Compound, Symmetry, System, expt., Method, Remark, Mean atomic volume [A^3/atom]
Sn4TeS7, "R3m, rhombohedral", -, -, r2SCAN+rVV10, -, 23.7
Ti3Al, P63/mmc, -1.2% biaxial strain in the (10-10) plane, "unstrained Ti3Al (P63/mmc): volume = 16.72 Å³/atom (300 K, diffraction)", HSE06, -, 16.2
NbCo6Si5, Cmmm, at 6 GPa, -, HISS, -, 10.5
Co3CuAl4, "P4/mmm, tetragonal", +2.4% uniaxial strain parallel to [100], -, MACE-MPA-0 (machine-learned potential), -, 12.0
SrSiF6, R-3, -, -, HSE06, doubtful: it relaxed to a cell whose proportions differ from the given one's by over 8%, 16.1
La6Co2Mn, "P-31m, trigonal", -, -, HSE06, -, 31.0
B5AlP5As, "P3m1, trigonal", -, -, PBEsol, -, 13.1
Mg2CdZnS4, "Cm, monoclinic", atomic ordering with R3m symmetry, -, PET-OMat-S (machine-learned potential), -, 23.1